First-principles data

With r2SCAN, we obtain for Hf2CoNiSi2Ge2 in Pm (Pm order with 50% unlike pairs) a lattice parameter along the a axis of 5.266 Å, a unit-cell edge length b of 3.861 Å, a c-axis length of 6.251 Å, a crystal density of 9.691 g/cc and an average nearest-neighbour interatomic distance of 2.455 Å.
Calculations on CoPdNi4 in Pm with PET-OMat-S (machine-learned potential) yield a Voigt–Reuss–Hill shear modulus of 85.29 GPa, a Young's modulus (Voigt–Reuss–Hill average) of 222.5 GPa, a νH of 0.305, a longitudinal sound velocity vl (polycrystalline) of 5.648 km/s, a transverse sound velocity vt of the polycrystalline aggregate of 2.994 km/s and a θD^el of 439.6 K.
With r2SCAN, we obtain for Ba5Ga5Sn in P-6m2 (biaxially strained by +3.6% in the (0001) plane) a lattice parameter along the a axis of 6.213 Å, a c-axis length of 10.62 Å, a crystal density of 5.398 g/cc, an average nearest-neighbour interatomic distance of 3.117 Å, a shortest Ba–neighbor distance in the first coordination shell of 3.473 Å and a longest Ba–X distance (X = first-shell neighbor) of 4.365 Å. Measurements on unstrained Ba5Ga5Sn (P-6m2) find a = 5.995, c = 10.86 Å (diffraction).
With PBEsol, we obtain for TaMn3Pd12 in P4/mmm a mean atomic volume of 14 A^3/atom.
Calculations on Pd2AuCuSn4 in P-31m with PBEsol yield a heat of formation of -0.3 eV/atom.
Calculations on MoP2 in C2/m (-1.2% uniaxial strain along [001]) with HSE06 yield a N(E) within ~0.2 eV of EF of 0.136 states/eV per atom, an energy difference ΔE with respect to the unstrained lattice of 2.040 meV per atom and a uniaxial stress σ (positive in tension) of -3.952 GPa.
Calculations on MnAu4CuGa2 in P4/mmm with LDA (remark: not the ground state) yield a net magnetic moment μ of 0.5 μ_B/atom.
Calculations on C30H12O4 in P-1 (P = 8 GPa) with HSE06+D3 yield a mean atomic volume of 8 A^3/atom. In the lab, C30H12O4 (P-1) at ambient pressure shows a volume of 9.64 Å³/atom (100 K, diffraction).